According to r2SCAN, the (211) surface of cubic Laves phase LaAl$_{2}$ (Fd-3m, No. 227) has an E$_{vac}$ − E$_{F}$ of 3.30 eV. According to HSE06, Ba$_{3}$Ti$_{3}$O$_{8}$ (C2/m, No. 12) has a maximum atomic magnetic moment μ$_{max}$ of 0.65 μ_B, a saturation magnetization of 0.00 T and a min(E$_{non}$-FM) − E$_{FM}$ of -33 meV per magnetic atom. According to HSE06, RuSbS (P2$_{1}$/c, No. 14) has a theoretical E$_{g}$^dir of 1.72 eV and a theoretical SOC-corrected band gap of 1.49 eV. At the DD-r2SCANH with spin-orbit coupling level, Sc2Sn3O9 (P63/mcm) shows a theoretical VBM–CBM gap of 3.60 eV. At the r2SCAN level, La$_{7}$YNb$_{24}$O$_{72}$ (Cm, No. 8) shows a crystallographic density D$_{x}$ of 5.06 g/cm^3, a decomposition energy (negative if stable) of 31 meV atom⁻¹ and an E$_{coh}$ per atom of 6.87 eV atom⁻¹. At the r2SCAN level, Zr$_{4}$Si$_{3}$Sb$_{5}$ (P-4m2, No. 115) shows a crystallographic density D$_{x}$ of 6.87 g/cm^3, a decomposition energy (negative if stable) of 27 meV atom⁻¹, an E$_{coh}$ per atom of 4.75 eV atom⁻¹ and a total density of states (TDOS) at E$_{F}$ of 0.29 per eV per atom. At the r2SCAN+rVV10 level, MnW$_{17}$Se$_{36}$ (Amm2, No. 38) (remark: the magnetic order is undecided) shows a maximum atomic magnetic moment μ$_{max}$ of 2.38 μ_B, a saturation magnetization of 0.01 T and a min(E$_{non}$-FM) − E$_{FM}$ of 0.0 meV per magnetic atom. According to r2SCAN, CaLaCu3 (Cmcm) has a rigidity modulus of 16 GPa and a modulus of elasticity in tension of 44 GPa. At the r2SCAN level, the (100) surface of Zr3SnN (Pm-3m) (remark: on the Zr2N side of (100), O next to Zr, H to N) shows a final-state energy for H$_{2}$O dissociation onto adjacent sites (r2SCAN) of -1.11 eV. According to HSE06, ZnInPS (R3m, No. 160) has a heat of formation of -0.59 eV atom⁻¹. According to r2SCAN+rVV10, the (21-34) surface of NaInSe$_{2}$ (R-3m, No. 166) has a specific surface energy of 0.51 J/m2. At the r2SCAN+rVV10 level, the (10-11) surface of Nd$_{6}$Ge$_{3}$S$_{14}$ (P3, No. 143) (remark: may be polar) shows a specific surface energy of 0.87 J/m2. According to the study of a defect (r2SCAN, against HSE06's band edges), S at an interstitial site in M-YTaO$_{4}$ (C2/c, No. 15) has a defect formation enthalpy at mid-gap E$_{F}$ under the growth conditions most favourable to the defect of 4.54 eV and a midgap interstitial formation energy E$_{form}$ relative to the elemental phase of 4.54 eV. At the r2SCAN level, Lu$_{3}$NbO$_{7}$ (C222$_{1}$, No. 20) shows an average volume per atom of 12.7 Å3/atom. At the r2SCAN level, the (100) surface of La$_{5}$Ru$_{3}$Ga$_{2}$ (I2$_{1}$3, No. 199) shows an E$_{vac}$ − E$_{F}$ of 2.74 eV. According to r2SCAN, ScTi9N9 (P-1) has a net magnetic moment μ of 0.00 μB per atom. According to r2SCAN, Ag4CuIr3(SO4)8 (P-1) has a rigidity modulus of 24 GPa and a modulus of elasticity in tension of 63 GPa. According to r2SCAN, Fe$_{5}$Si (P-3m1, No. 164) has a heat of formation of -0.16 eV atom⁻¹. According to HSE06, Sn$_{4}$(CO$_{3}$)Br$_{6}$·H$_{2}$O (P2$_{1}$/m, No. 11) has a theoretical VBM–CBM gap of 3.38 eV. According to an optimally tuned hybrid (PBE-based, with a spin-orbit correction), Cs$_{2}$ZnSnTe$_{4}$ (I-42m, No. 121) has a theoretical direct–fundamental bandgap difference (optimally tuned hybrid functional) of 0.75 eV. At the r2SCAN level, LaHf2F11 (Ibam) shows a crystallographic density D$_{x}$ of 5.37 g/cm^3, a decomposition energy (negative if stable) of 8 meV atom⁻¹ and an E$_{coh}$ per atom of 6.07 eV atom⁻¹. Measurements on TiN (Fm-3m) find a formation enthalpy of -338.1 kJ/mol, or -1.752 eV/atom (cubic, 298 K). At the r2SCAN+rVV10 level, rock-salt TiN shows a heat of formation of -2.02 eV atom⁻¹. According to PBEsol, the (021) surface of NbPt$_{3}$ (Pmmn, No. 59) has a specific surface energy of 2.31 J/m2. At the r2SCAN level, the (0001) surface of MgMn$_{6}$Sn$_{6}$ (P6/mmm, No. 191) (remark: on (0001), O next to Mg, H to Mn) shows a r2SCAN E$_{act}$ for H$_{2}$O_ads dissociation of 0.62 eV and a transition-state (TS) energy for H$_{2}$O splitting at the r2SCAN level of -0.494 eV. At the r2SCAN level, ZrNi$_{5}$B$_{2}$ (C2/m, No. 12) shows a rigidity modulus of 71 GPa and a modulus of elasticity in tension of 191 GPa. According to r2SCAN+rVV10, against HSE06's band edges, H at an interstitial site in In$_{4}$AsP$_{3}$ (P-43m, No. 215) has a depth of the defect's deepest level from the nearer band edge of 0.10 eV, a donor ionization energy ΔE$_{D}$ from the conduction band edge of 0.10 eV, an acceptor CTL w.r.t. VBM of 1.04 eV and a H⁺ interstitial formation energy at the valence band edge of 0.90 eV. According to r2SCANh, PbZn$_{15}$Ge$_{16}$O$_{48}$ (R3, No. 146) has a net magnetic moment μ of 0.00 μB per atom. At the RPBE level, the (32-51) surface of Cu$_{3}$Pd$_{13}$S$_{7}$ (R3m, No. 160) shows a specific surface energy of 0.69 J/m2. At the HSE06 level, In$_{2}$SnO$_{5}$ (Pnma, No. 62) shows a theoretical VBM–CBM gap of 2.51 eV. In the lab, Gd3InN (Pm-3m) shows a volume of 23.00 Å³/atom (diffraction). According to r2SCAN+rVV10, Gd$_{3}$InN (Pm-3m, No. 221) has an average volume per atom of 22.9 Å3/atom. At the r2SCAN+U level, Ni$_{7}$CoTa$_{16}$O$_{48}$ (C2/m, No. 12) shows a net magnetic moment μ of 0.01 μB per atom. At the the study of a defect (r2SCAN, against HSE06's band edges, with one trapped carrier's self-interaction removed) level, a K dopant on a Sm site in Sm$_{2}$MgPdO$_{6}$ (P2$_{1}$/c, No. 14) shows a defect formation enthalpy at mid-gap E$_{F}$ under the growth conditions most favourable to the defect of 1.88 eV.